Computed values

Experiment gives CoCu2O3 (Pmmn) a volume of 9.98 Å³/atom (diffraction). According to r²SCAN, CoCu2O3 (Pmmn, no. 59) has a mean atomic volume of 10.2 Å³ per atom.
When SiO2 (P3121) is measured, the volume is 12.58 Å³/atom (diffraction). At the GGA-PBEsol level, SiO2 (P21/c, no. 14) shows a mean atomic volume of 13.0 Å³ per atom.
According to GGA-PBEsol, zinc blende Si0.5Ge0.5 (F-43m, no. 216) (-3.6% [001] uniaxial strain) has a mean atomic volume of 20.9 Å³ per atom.
According to MACE-MPA-0 (machine-learned potential), BiFeO4 (I41/a, no. 88) (under 3 GPa pressure) (remark: doubtful: this method may have relaxed the cell to another structure than the given one) has a mean atomic volume of 11.5 Å³ per atom.